Computed values

Compound & Space group & System & Theory & Remark & Mean atomic volume [Å³/atom] & measured \\
\hline
S₆Sn₂W & R3̄ & - & r2SCAN+rVV10 & - & 22.1 & - \\
Sn4Zn3PbSe2Te6 & Pm & - & DFT (PBEsol) & - & 28.9 & - \\
AsBiS₃ & R3m & - & rVV10 & - & 23.9 & - \\
LaO₂Rb & R3̄m & - & optB88-vdW & - & 19.9 & volume = 19.82 Å³/atom (diffraction) \\
Ag₈V & I4/mmm & ferromagnetic configuration & BEEF-vdW & - & 18.5 & - \\
T-phase BiFeO₃ & - & under uniaxial strain of -1.5% in the [100] direction & r2SCAN+rVV10 & - & 12.9 & unstrained BiFeO3 (R3c): volume = 12.46 Å³/atom (298 K, diffraction) \\
CoIrV₂ & R3̄m & - & HSE12s & not the ground state; doubtful & 14.1 & - \\
GeMn₁₆Sn & C2/m & - & r2SCAN meta-GGA & - & 11.2 & - \\
wurtzite OZn & P6₃mc & ε_biax = -1.2% in the (101̄0) plane & HSE06 hybrid DFT & - & 11.9 & unstrained OZn (P63mc): volume = 11.90 Å³/atom (293 K, diffraction) \\
Cl₆Cs₂RhTl & Fm3̄m & - & HSE06 hybrid DFT & - & 31.1 & - \\
C₂Hf₄N₃V & I4mm & - & OFR2 & - & 11.2 & - \\
Au₂BiScSe₄ & Amm2 & - & DFT (PBEsol) & - & 26.4 & - \\
CoNi & R3̄m & - & PET-OMat-S (machine-learned potential) & - & 10.8 & - \\
Al₂Cr & Pnma & spin-paired calculation & DFT (PBEsol) & - & 13.5 & - \\
Ni₃Pb₄ & R3̄m & - & MACE-MPA-0 (machine-learned potential) & - & 21.5 & - \\
Cl₅N₂P & P1 & - & HSE06+D3 & - & 28.9 & - \\
ScU3Cu8Si8 & I4mm & +3% biaxial strain in the (001) plane & DFT (PBEsol) & - & 15.3 & - \\
SiSSe & Pmm2 & - & rev-vdW-DF2 & - & 22.9 & - \\
V2CrRh5 & Cm & - & r2SCAN+rVV10 & doubtful & 13.4 & - \\
PbSn₂Te₃ & P3̄m1 & - & HSE06 hybrid DFT & - & 32.9 & - \\
Ag3Cu2NiSn2 & R3m & at 16 GPa & DFT (PBEsol) & - & 14.3 & - \\
IrMgSc₂ & P4/mmm & ε_biax = +0.5% in the (110) plane & PET-OMAD-S (machine-learned potential) & - & 19.8 & - \\
Co₂FeRh & I4̄m2 & - & DFT (PBEsol) & - & 11.5 & - \\
stannite-type Cu₂GeHgS₄ & - & under uniaxial strain of -1% in the [100] direction & HSE06 hybrid DFT & - & 20.1 & unstrained Cu2GeHgS4 (I-42m): volume = 19.84 Å³/atom (diffraction) \\
CsY2TlSe4 & P-6m2 & - & SG4 & - & 29.4 & - \\
Fe₃Ga₂Si₄ & Cmcm & - & HISS & - & 11.8 & - \\
PbAu2SiSe4 & I222 & - & MS0 & - & 28.3 & - \\
BCU & Cmcm & ε_biax = +2.4% in the (001) plane & TM & - & 11.8 & - \\
Mo₂Se₆W & P6̄m2 & ε_biax = -1.5% in the (0001) plane & GFN1-xTB (tight binding) & doubtful: it relaxed to a cell whose proportions differ from the given one's by over 8% & 19.6 & - \\
PdPt₄ & C2/m & under uniaxial strain of -1% in the [010] direction & DFT (PBEsol) & - & 14.9 & - \\
VMo8 & I4/mmm & +2.4% biaxial strain in the (001) plane & BEEF-vdW & - & 16.1 & - \\
Cl₆In₂MgPb & R3̄ & - & MACE-MPA-0 (machine-learned potential) & - & 30.3 & - \\